Simulation summary

In the lab, unstrained ZnS (P63mc) shows an electron mass of 0.28 m_e (experimental value quoted from Madelung's 1992 compilation). At the HSE06 level, wurtzite ZnS (P63mc) (+3.6% shear strain between [1-100] and [11-20]) shows a m_e* of 0.20 mₑ.

According to PBEsol, Al5P2AsSb2 (R3m) (R3m order with 29% unlike pairs) has a cell volume per atom of 24 Å3/atom.

At the r2SCAN-L level, CoMn5 (P-62m) shows an average DOS within approximately ±0.2 eV of the Fermi level of 1.257 states/eV per atom.

At the MS-PBEl level, Hg4SeTe4Zn (Cm) (remark: doubtful: it includes the strain energy of another functional's geometry) shows a formation energy of -0.3 eV per atom.